Simulation summary

Measurements on GaSb (F-43m) find a band gap of 0.81 eV (zincblende, 4 K). PBE0 gives cubic GaSb a calculated direct band gap of 1.367 eV.